First-principles data

Formula; Symmetry; System; Theory; Remark; Result; measured
GaAlMo₄W₂; P1̄; P1̄ ordering; SevenNet-0 (machine-learned potential); -; bulk modulus B 254 GPa; -
MnRuSr₂O₆; P4/mbm; -; PBEsol; -; "density of states within about 0.4 eV of the Fermi energy 0.430 states/eV per atom; spin polarization ratio near the Fermi energy 23.57 %; maximum local spin moment 2.513 μ_B"; -
TaLi₇O₆; R3; under biaxial strain of +1% in the (101̄0) plane; r2SCAN; -; "hole eff. mass (directional harmonic avg.) 1.223 m0; energy relative to the unstrained structure 0.878 meV per atom; average in-plane normal stress (+ tensile, − compressive) 2.013 GPa"; -
La3LuCo4Sn2; Amm2; at 4.5 GPa; BEEF-vdW; -; "density of states within about 0.2 eV of the Fermi energy 0.908 states/eV per atom; spin polarization ratio near the Fermi energy -17.17 %; maximum local spin moment 0.638 μ_B"; -
SnSr₂I₆; R3̄m; -; rev-vdW-DF2; -; hole eff. mass (directional harmonic avg.) 2.171 m0; -
Hg₃BeS₄; P4̄3m; under biaxial strain of +1.2% in the (001) plane; PBEsol+D3(BJ); -; computed minimum direct band gap 0.457 eV; -
Ge2SnSe2Te2; C2/m; -; LDA; doubtful: it includes the strain energy of another functional's geometry; formation energy -0.04 eV per atom; -
VZrSi₂O₇; C2; alternating spin-up and spin-down (010) planes; HSE06; -; computed energy gap 2.99 eV; -
LiYO₂; P6₃/mmc; -; MACE-MPA-0 (machine-learned potential); -; mean atomic volume 15.5 Å3/atom; LiYO2 (P21/c): volume = 12.87 Å³/atom (diffraction)
MnS₆F₂; C2/m; ferromagnetic; r2SCAN; doubtful: it includes the strain energy of another functional's geometry; formation energy -0.77 eV per atom; -
NiVGe; P6̄m2; -; r2SCAN; -; "lattice parameter a 4.008 Å; cell length c 2.728 Å; crystallographic density D_x 7.976 g/cm3; average nearest-neighbour interatomic distance 2.438 Å; minimum first-shell distance around V 2.686 Å; largest V–ligand distance in the first coordination shell 2.728 Å"; -
Sn₂Pt₅; P4/mmm; -; PBEsol; -; mean atomic volume 17.3 Å3/atom; -
alpha-AgGaO2; R-3m; -; SevenNet-l3i5 (machine-learned potential); -; mean atomic volume 12.6 Å3/atom; AgGaO2 (Pna21): volume = 13.59 Å³/atom (293 K, diffraction)
C₂H₆N₁₀S₂; P1̄; -; HSE06+D3; -; computed energy gap 3.43 eV; -
IrAgCs₂Cl₆; Fm3̄m; -; LDA; doubtful: it includes the strain energy of another functional's geometry; formation energy -1.40 eV per atom; -
SnTe3; P21/m; on the lattice of FeTe3; r²SCAN+rVV10; -; density of states within about 0.2 eV of the Fermi energy 0.454 states/eV per atom; -